Within PBEsol, Sb2Se3 (P2_1/m, #11) is found to have a volume of 28.4 Å³/atom. Measurements on Sb2Se3 (Pnma) find a volume of 27.09 Å³/atom (diffraction).
Within r2SCAN, MgCd3SeTe3 (Amm2) is found to have a volume of 33.2 Å³/atom.